Calculated properties

HgF₂ in Fm-3m by hybrid DFT (HSE06) -> calculated minimum direct band gap 2.90 eV
hcp Cd in P63/mmc by DFT (r2SCAN) -> total magnetic moment per atom 0.00 Bohr magnetons per atom
TiZrAsTe in P3m1 by DFT (r2SCAN) -> average volume per atom 21.4 Å3/atom
Cd₃K₅Rb₅O₈ in Cm by DFT (r2SCAN) -> high-frequency dielectric constant ε∞ (r2SCAN) 3.47
CaGeO₃ in Cmcm by hybrid DFT (HSE06) -> calculated bandgap 4.97 eV
Ag₂KSbS₄ in I-42m by hybrid DFT (HSE06) -> calculated bandgap 1.28 eV
Ba₃Se₄I₂ in C2/c by hybrid DFT (HSE06) -> calculated bandgap 2.53 eV
SnLaSi in Cmcm by DFT (r2SCAN) -> incompressibility 65 GPa
Rb2Ag2CrS4 in Ibam by r2SCAN+rVV10 -> average volume per atom 24.2 Å3/atom
VGaO₃ in R-3 by r2SCAN+rVV10 -> maximum on-site magnetic moment 1.46 μ_B, net magnetization 0.00 T, energy change from FM to the most stable non-FM ordering -18 meV per magnetic atom
BaGe₂ in Imma by DFT (r2SCAN) -> average volume per atom 28.4 Å3/atom; vs experiment: BaGe2 (I41/amd): volume 27.93 Å³/atom (diffraction)
CuLi₂F₅ in C2/c by DFT (r2SCAN) -> maximum on-site magnetic moment 1.19 μ_B, net magnetization 0.00 T, energy change from FM to the most stable non-FM ordering -45 meV per magnetic atom
PdLi₂C₂ in Immm by hybrid DFT (HSE06) -> calculated bandgap 0.00 eV
InCuRh₂ in Fm-3m, pair: Cu In by a learned potential -> minimum ΔE_swap for one atom pair (MLIP energies and geometries, no DFT relaxation) 0.35 eV, E(lowest other ordering) − E(crystal) from an ML potential (ML-relaxed cells without DFT relaxation, smallest cells only unless clearly negative in another) 12 meV atom⁻¹
ZnHgCs₂F₆ in R-3m by DFT (r2SCAN) -> high-frequency dielectric constant ε∞ (r2SCAN) 2.82
calcite-type VBO₃ by hybrid DFT (HSE06) -> calculated bandgap 2.80 eV